DFT results

1. Sb2IrCoO6 (P4mm): rev-vdW-DF2 density of states within about 0.2 eV of the Fermi energy 0.703 states/eV per atom, spin polarisation in the vicinity of the Fermi level -40.11 %, largest atomic spin magnetic moment 2.064 Bohr magnetons
2. YAl3O6 (C2/m): PBE cell volume per atom 12 Å^3/atom
3. kyanite (Al2SiO5) (P-1), +1.5% [001] uniaxial strain: r2SCAN lattice parameter a 5.548 Å, lattice parameter b 7.110 Å, unit-cell edge length c 7.967 Å, ρ_calc 3.642 g cm⁻³, average nearest-neighbor distance 1.723 Å, shortest bond length from Si to its first coordination sphere 1.625 Å; vs lab value: Al2SiO5 (P-1): a = 7.126, b = 7.852, c = 5.572 Å (single crystal, single-crystal X-ray diffraction, on the paper's own axes); unstrained Al2SiO5 (kyanite, P-1): density 3.68 g/cm³ (single crystal)
4. BC2N (P2221): r2SCAN relative permittivity ε_r (electronic contribution, averaged over directions) 5.489
5. K4LiAlF8 (C2/m): PBE lattice parameter a 14.03 Å, lattice parameter b 3.865 Å, unit-cell edge length c 8.356 Å, ρ_calc 2.633 g cm⁻³, average nearest-neighbor distance 2.126 Å, lattice angle β of the conventional cell 107.6 deg
6. SnMn3C (Pm-3m), -2% isotropic strain within the (001) plane: LAK total magnetic moment per atom 1.7 μB/atom; vs lab value: unstrained SnMn3C (perovskite, Pm-3m): saturation moment per atom 0.42 μB (ferromagnetic, per Mn atom)
7. Pt3TeSSe4 (Cm): r²SCAN+D3(BJ) shortest bond length from Se to its first coordination sphere 2.506 Å, first-shell Se bond distance (max.) 2.546 Å
8. FeCuC2O6 (R-3): MACE-MPA-0 (machine-learned potential) cell volume per atom 10 Å^3/atom
9. AuCoMg (Amm2): PBEsol total magnetic moment per atom 0.5 μB/atom
10. HgZnSe2 (R3m): r²SCAN+rVV10 (remark: doubtful: it includes the strain energy of another functional's geometry) formation energy from the elements -0.5 eV per atom
11. PdPtFeMn (Cmmm), in the unit cell of MnFePtNi: PBEsol density of states within about 0.2 eV of the Fermi energy 1.421 states/eV per atom, spin polarisation in the vicinity of the Fermi level 10.13 %, largest atomic spin magnetic moment 2.764 Bohr magnetons
12. NbZrSn2O6 (R3m): r2SCAN cell volume per atom 14 Å^3/atom
13. gallium telluride, ultrathin sheet, -1% in-plane biaxial strain: PBE computed minimum vertical band gap 2.123 eV
14. Ge3Si2C (P3m1), (0001)-plane biaxial strain: -1.5%, cell clamped out of plane: PBE density of states within about 0.2 eV of the Fermi energy 0.094 states/eV per atom
15. layered perovskite MoSr2O4, +2.25% shear, axes [001] and [100]: PBEsol average nearest-neighbor distance 2.119 Å, shortest bond length from Mo to its first coordination sphere 1.939 Å, first-shell Mo bond distance (max.) 2.099 Å
16. TaGe (F-43m): revPBE density of states within about 0.2 eV of the Fermi energy 0.837 states/eV per atom, average v_F 3.695 10⁵ m/s
17. CuRh (Pmma), +1.2% [010] uniaxial strain: PBE lattice parameter a 4.330 Å, lattice parameter b 2.718 Å, unit-cell edge length c 4.528 Å, ρ_calc 10.38 g cm⁻³, average nearest-neighbor distance 2.608 Å, shortest bond length from Cu to its first coordination sphere 2.600 Å
18. NbMoN2 (P4/mmm): RPBE cell volume per atom 11 Å^3/atom
19. Cd2TeSe (P-4m2), (110)-plane biaxial strain: -3.6%, cell clamped out of plane: r2SCAN hole effective mass (harmonic mean over directions) 0.226 mₑ, energy difference ΔE with respect to the unstrained lattice 27.08 meV/atom, average in-plane stress (tensile positive) -4.076 GPa
20. CuCaO2 (P4/mmm): CHGNet 0.3.0 (machine-learned potential) bulk modulus B 103 GPa; vs lab value: bulk modulus 96 GPa
21. CuSnO2, ultrathin sheet: PBE (remark: doubtful) electron work function 5.1 eV
22. TaCrC2 (R-3m), magnetic moments reversed on every other (0001) plane: PBEsol ρ_calc 10.96 g cm⁻³, average nearest-neighbor distance 2.113 Å
23. SiGe (P3m1), +1% [1-100] uniaxial strain: GFN1-xTB (tight binding) energy difference ΔE with respect to the unstrained lattice 0.764 meV/atom, uniaxial stress (tension positive) 1.063 GPa
24. WMo6 (Fmmm), -3% biaxial strain in the (010) plane: PET-MAD-S 1.6 (machine-learned potential) cell volume per atom 15 Å^3/atom
25. GaAlN2 (Cm), -3.6% biaxial strain in the (100) plane, other dimensions held: HSE06@PBE computed band gap E_g 4.6 eV
26. B2 ZnY (Pm-3m): MACE-MPA-0 (machine-learned potential) G_H 31.19 GPa, polycrystalline Young's modulus (Hill) 79.11 GPa, elastic constant C11 83.08 GPa, elastic constant C12 43.72 GPa, elastic constant C44 42.48 GPa, Poisson's ratio (Voigt–Reuss–Hill average) 0.268; vs lab value: C11 99.7 GPa (single crystal, single-crystal measurement), C12 46.5 GPa (single crystal, single-crystal measurement), C44 47.3 GPa (single crystal, single-crystal measurement)
27. Ni (Fm-3m): PBE elastic constant C12 157.0 GPa, elastic constant C44 128.1 GPa, largest atomic spin magnetic moment 0.675 Bohr magnetons; vs lab value: C12 150 GPa (rounded values), C44 125 GPa (single crystal, 300 K), ordered moment 0.6 μB (fcc, for Ni, 0 K, neutron diffraction)
28. MoWTe4, ultrathin sheet, uniaxial ΔL/L_0 = -1.5% along the in-plane direction orthogonal to a shortest lattice vector: HSE06@PBE computed band gap E_g 1.6 eV
29. Zr2S3Se (Cm): PBE+D3(BJ) ρ_calc 4.458 g cm⁻³, average nearest-neighbor distance 2.541 Å, lattice parameter b 3.560 Å, unit-cell edge length c 6.168 Å, lattice angle β of the conventional cell 100.0 deg, ⟨d_NN⟩ (Zr site, 6-fold coordination) 2.607 Å
30. ZrTiS4 (I-4m2): revPBE (remark: doubtful) density of states within about 0.2 eV of the Fermi energy 0.082 states/eV per atom
31. niobium arsenide (P63/mmc): PBEsol bulk modulus B 173 GPa; vs lab value: NbAs (tetragonal, I41md): bulk modulus 180 GPa (high-pressure XRD)
32. orthorhombic yttrium chromite: WC (remark: not the ground state) total magnetic moment per atom 0.6 μB/atom